At the GGA-PBE level, a V_Zn× center in cubic perovskite F₃RbZn (35 atoms per supercell) shows a net μ_spin per cell of 1.999 μB and a largest local spin magnetic moment μ_spin of 0.105 μB.
At the vdW-DF-cx level, a (100) slab of potassium magnesium antimonide (KMgSb) in P4/nmm, #129 (film thickness 19.4 Å) (remark: doubtful: it includes the strain energy of another functional's geometry) shows a surface energy σ of 0.59 J/m2.
According to GGA-PBEsol, CSi₅ in I4̄m2, #119 has a mean atomic volume of 16.4 Å³/atom.
According to PBE+D3, As₂Ga₃P in Imm2, #44 (remark: doubtful: it includes the strain energy of another functional's geometry) has a ΔEf of -0.38 eV/atom.
According to HSEsol, a (010) slab of lead cadmium selenide (Pb₃Cd₂Se₅) in C2/m, #12 (film thickness 9.0 Å) has an electron affinity (EA) of 3.57 eV.
At the PBE+D3(BJ) level, BiSbSe₃ in R3m, #160 shows a theoretical density of 6.924 g/cm^3, a mean nearest-neighbour distance of 2.865 Å, a lattice parameter along the a axis of 4.086 Å, a c of 28.25 Å and an average distance from Se to its 3 nearest neighbors of 2.886 Å.
At the r²SCAN level, RuCuAl₄ intermetallic in I422, #97 shows a mean atomic volume of 15.1 Å³/atom.
According to LDA, a two-dimensional structure of AsSi has an ionization potential of 5.52 eV.
At the WC level, a (110) slab of ordered W₀.₅Mo₀.₅Si₂ in Cmme, #67 (film thickness 7.8 Å) shows an electronic DOS in a window of about ±0.2 eV centered on the Fermi energy of 0.416 states/eV per atom.
According to HSE06, a (112̄0) slab of yttrium scandium aluminum nitride (YScAlN₃) in P3m1, #156 (film thickness 4.8 Å) has a theoretical bandgap of 1.46 eV.
At the rVV10 level, Bi substituting for Si in MgSiTe3 in R3m (1 in 7) shows a lattice parameter along the a axis of 4.058 Å, a c of 30.56 Å, a mean dopant–neighbour distance over the 6 closest atoms of 3.126 Å and a volume change per atom of 1.985 %.
According to rigid-ion Morse (force field), a (110) slab of rutile O₂Ti (film thickness 9.6 Å) has a surface energy σ of 1.71 J/m2. As measured, O2Ti (rutile, P42/mnm) has a mean surface energy of 2.2 J/m² (anhydrous surface).
According to PBE+D4, a Seᵢ× center in trigonal Se (27 atoms per supercell) has a theoretical E_gap (HOMO-LUMO) of 0.000 eV.
According to GGA-PBE, a (001) slab of rock-salt CNb in Fm3̄m, #225 (film thickness 13.3 Å) has a work function φ of 3.69 eV. When CNb (Fm-3m) is measured, the work function is 4.02 eV (298 K).
According to GGA-PBEsol, a V_C× center in cubic diamond (C) (relative to the pure elements, supercell of 54 atoms) has an E_form of 6.23 eV. Measurements on C (graphite, P63/mmc) find a vacancy formation energy of 7 eV (for C).
At the GGA-PBEsol level, strontium lead ruthenium oxide (SrPbRu₂O₆) in I4̄2m, #121 shows an electronic DOS in a window of about ±0.4 eV centered on the Fermi energy of 0.601 states/eV per atom, a spin polarization near the Fermi level of -19.13 % and a largest local spin magnetic moment μ_spin of 0.785 μB.
According to EAM (force field), Cu₂ZrPd intermetallic in P4/mmm, #123 (remark: doubtful: the cell and its end members may not have kept one structure) has an energy relative to the composition-weighted average of CuZr and CuPd in their Pm3̄m forms of -119.1 meV per atom.
According to GGA-PBE, a V_N× center (site 5 of 6) in ordered Ga₀.₅Al₀.₅N in Cm, #8 (36 atoms per supercell) has a net μ_spin per cell of 0.997 μB and a largest local spin magnetic moment μ_spin of 0.172 μB.
At the r²SCAN level, a two-dimensional structure of MoS₂Se₂Te₂W₂ shows a me* of 0.39 m₀.
At the PBE+D3(BJ) level, SSeSn in Cm, #8 (remark: doubtful) shows a me* of 0.32 m₀.
At the r²SCAN level, Mg₆S₂Se₃Te in Pm, #6 shows a theoretical bandgap of 2.44 eV.
According to GW (G0W0@PBE), ordered Sn₀.₂₅Ge₀.₇₅O₂ in C2/m, #12 has a theoretical bandgap of 3.11 eV.
At the PBE0@PBE level, a two-dimensional structure of hafnium sulfide (HfS₃) in P2₁/m, #11 (2 monolayers) shows a theoretical smallest valence-to-conduction band gap at the same k-point of 2.733 eV. As measured, HfS3 (monoclinic ZrSe3-type, P21/m) has a smallest direct gap of 2.3 eV (nanostructure, UV-vis-NIR absorption).
According to GGA-PBE, a V_Nb× center in beta-NNb₂ (27 atoms per supercell) has an electronic DOS in a window of about ±0.4 eV centered on the Fermi energy of 0.440 states/eV per atom.
According to LDA, a two-dimensional structure of As₂Cl₂ScV in Pm, #6 (2 monolayers) (remark: doubtful) has a work function φ of 5.03 eV.
According to PBEsol+D3(BJ), a (101̄0) slab of lead calcium fluoride (PbCa₂F₆) in P3̄m1, #164 (film thickness 6.8 Å) has an ionization potential of 6.64 eV.
At the MACE-MPA-0+D3(BJ) (machine-learned potential) level, AsBi₄ClTe₄ in C2/m, #12 shows a lowest optical phonon frequency at Γ (imaginary shown as negative) of 30.76 cm^-1.
At the GGA-PBEsol level, a (110) slab of titanium vanadium silicide (TiVSi₄) in F222, #22 (film thickness 6.1 Å) shows an electronic DOS in a window of about ±0.2 eV centered on the Fermi energy of 0.876 states/eV per atom.
At the SevenNet-l3i5 (machine-learned potential) level, a (010) slab of palladium nickel silicide (PdNiSi₂) in Pmn2₁, #31 (film thickness 16.1 Å) shows a surface energy σ of 1.25 J/m2.
At the GGA-PBEsol level, a (112̄0) slab of CuNiSeTe in R3m, #160 (film thickness 7.3 Å) shows a surface energy σ of 0.33 J/m2.
According to PET-MAD-S 1.6 (machine-learned potential), niobium molybdenum nitride (Nb₂MoN₃) in Cmcm, #63 has a B0 of 257 GPa.
According to r²SCAN, zinc indium telluride (ZnIn₂Te₄) in I4̄2m, #121 has a ΔEf of -0.50 eV/atom.